DFT results

formula; space group; case; functional; Mn²⁺ photoluminescence (PL) energy [eV]
Zn₂GaO₅B; #55; ion: Mn2+; a hybrid's calculation of manganese's light (HSE06 ΔSCF on r2SCAN+U's structure, scaled to measurement); 1.62